Calculated properties

Calculations on Sr₂Mg₂CdAgSn₄ (space group C222) with hybrid DFT (HSE06) yield a shear sound speed (polycrystalline) of 2.106 km/s and a θD from the mean sound velocity of 231.2 K.
Calculations on ZnN2F2 (space group C2/m) (at 0.5 GPa) with SevenNet-l3i5+D3(BJ) (machine-learned potential) yield a softest optical mode frequency at q = 0 (negative if unstable) of 28.39 1/cm.
Calculations on ordered Ga₀.₂₅In₀.₇₅As (space group P2/m) (under 3 GPa) with DFT (r2SCAN) yield a maximum first-shell Ga–neighbour separation r_max of 2.718 Å and a (V − V0)/V0 of -3.763 %.
Calculations on SrIn₂Se₄ (strontium indium selenide) (space group I422) with DFT (r2SCAN) yield a softest optical mode frequency at q = 0 (negative if unstable) of 44.11 1/cm, a mean electronic dielectric constant ε∞ of 6.016, a n∞ (orientational average) of 2.453 and a birefringence (ne − no) of 0.351.
Calculations on CrSi2-type TaGe₂ (sheared by +0.75% between the [0001] and [1-100] axes) with DFT (PBEsol) yield an electronic DOS in a window of about ±0.2 eV centered on the Fermi energy of 0.371 states/eV per atom, an E_strain of 0.298 meV per atom and a σ_shear of 0.804 GPa.
With rev-vdW-DF2, we obtain for ε-InSe ((0001)-plane biaxial strain: -1.2%) an E_strain of 2.052 meV per atom and an average in-plane normal stress (+ tensile, − compressive) of -0.916 GPa.
Calculations on TiPt₂S₂Se₄ (space group Cm) with rVV10 yield a softest optical mode frequency at q = 0 (negative if unstable) of 46.27 1/cm.
Calculations on ScZr₂Al₆ intermetallic (space group P6/mmm) with PET-OMat-S (machine-learned potential) yield a C44 of 76.49 GPa, a Voigt-Reuss-Hill Poisson ratio ν_VRH of 0.234, a polycrystalline longitudinal sound velocity of 6.816 km/s, a shear sound speed (polycrystalline) of 4.018 km/s and a θD from the mean sound velocity of 503.9 K.
Calculations on Ca3SbIBr2 (space group P4/mmm) with DFT (PBEsol) yield a θD from the mean sound velocity of 235.0 K.
Calculations on stannite Cu₂MnSnS₄ (space group I-42m) ((110)-plane biaxial strain: +1%) with PBEsol+DMFT yield a maximum long-time d-shell magnetic moment in the paramagnetic phase of 4.475 Bohr magnetons and a maximum equal-time d-shell moment of 4.521 Bohr magnetons.
With PET-OMat-S (machine-learned potential), we obtain for ordered Mg₀.₂Zn₀.₈S₀.₆Te₀.₄ (space group Imm2) (under uniaxial strain of +2% in the [100] direction, other dimensions fixed) an E_strain of 2.769 meV per atom and an axial stress under uniaxial loading (tensile positive) of 1.776 GPa.
With DFT (PBEsol), we obtain for Ag2CdSiTe4 (space group I-42m) a softest optical mode frequency at q = 0 (negative if unstable) of 26.99 1/cm.
Calculations on CrC (chromium carbide) (space group Fm-3m) ((110)-plane biaxial strain: +1.6%) with DFT (PBEsol) yield an average volume per atom of 8 A^3/atom.
With r²SCAN+D3(BJ), we obtain for 2H-WSe2 (space group P63/mmc) (+1.5% biaxial strain in the (0001) plane) an E_strain of 6.602 meV per atom and an average in-plane normal stress (+ tensile, − compressive) of 3.428 GPa.
With WC, we obtain for Pd₃In intermetallic (space group Pm-3m) (under uniaxial strain of +1.6% in the [110] direction, other dimensions fixed) a softest optical mode frequency at q = 0 (negative if unstable) of 116.6 1/cm.
With hybrid DFT (HSE06), we obtain for In3SbAs2 (space group I-4m2) a theoretical bandgap energy of 0.2 eV.
Calculations on HfSn₂Te₆ (hafnium tin telluride) (space group P-3m1) ((0001)-plane biaxial strain: -1%) with r²SCAN+D3(BJ) yield a softest optical mode frequency at q = 0 (negative if unstable) of 14.46 1/cm.
Calculations on ordered Sn₁.₅Ge₁.₅Pb₂ (space group R3m) with PET-OMat-S (machine-learned potential) yield a bulk modulus B0 of 34 GPa.
Calculations on Zr2GaC (space group P63/mmc) with DFT (r2SCAN) yield a formation energy per atom of -0.9 eV atom⁻¹.
Calculations on AuCu₃ intermetallic (space group I4/mmm) with DFT (r2SCAN) yield a bulk resistivity × MFP, basal plane of 8.469 10⁻¹⁶ Ω m² and a c-axis resistivity–mean free path product of 7.428 10⁻¹⁶ Ω m².
Calculations on GaAl5P5Sb (space group P3m1) with DFT-LDA yield a formation energy per atom of -0.5 eV atom⁻¹.
Calculations on La₂Al₂Te (lanthanum aluminum telluride) (space group R-3m) with rSCAN yield a formation energy per atom of -1.1 eV atom⁻¹.
Calculations on LaYCN₂O₂ (space group P3m1) with PBE0 yield a theoretical min. direct gap of 5.877 eV.
With hybrid DFT (HSE06), we obtain for MgRuPdIn intermetallic (space group F-43m) ((111)-plane biaxial strain: -1.6%) an electronic DOS in a window of about ±0.2 eV centered on the Fermi energy of 0.302 states/eV per atom, an average electron speed at the Fermi level of 7.744 10⁵ m/s, an E_strain of 8.099 meV per atom and an average in-plane normal stress (+ tensile, − compressive) of -5.177 GPa.
Calculations on β-Al₂TiO₅ (uniaxially strained by +2.4% along [010]) with DFT (PBEsol) yield a static dielectric constant of 15.
With DFT (r2SCAN), we obtain for Ni6GaAs (space group P4/mmm) a mass density of 9.308 g/cm^3, a nearest-neighbor distance averaged over all atoms of 2.497 Å, an a-axis lattice constant of 3.534 Å, a c-axis lattice parameter of 7.097 Å and an average of the 12 shortest interatomic distances from the Ga site of 2.508 Å.
Calculations on Zr₃Cu₂AuGa₃Sn₃ (space group P-1) with DFT-LDA yield an electronic DOS in a window of about ±0.4 eV centered on the Fermi energy of 0.386 states/eV per atom.
With MS-B86bl, we obtain for Mn2As (space group P4/nmm) an average volume per atom of 14 A^3/atom. In experiments on it, the volume is 14.86 Å³/atom (diffraction).
With DFT (PBEsol), we obtain for FeC₂ (iron carbide) (space group Cmmm) (lattice fixed to that of FeB₂) a theoretical bandgap energy of 0.0 eV.
Calculations on NbZn2Ga (space group P4/mmm) (-2.25% uniaxial strain along [100]) with DFT (r2SCAN) yield an electronic DOS in a window of about ±0.2 eV centered on the Fermi energy of 0.197 states/eV per atom, an average electron speed at the Fermi level of 7.984 10⁵ m/s, an E_strain of 5.102 meV per atom and an axial stress under uniaxial loading (tensile positive) of -4.637 GPa.
With DFT (r2SCAN), we obtain for BaAu2Al3 (space group P6/mmm) a theoretical bandgap energy of 0.0 eV.
Calculations on AgInTe2 (space group I-42d) (+2.25% uniaxial strain along [110]) with DD-RSH-CAM yield a theoretical bandgap energy of 1.1 eV. Measurements on unstrained AgInTe2 (I-42d) find a band gap of 1.03 eV.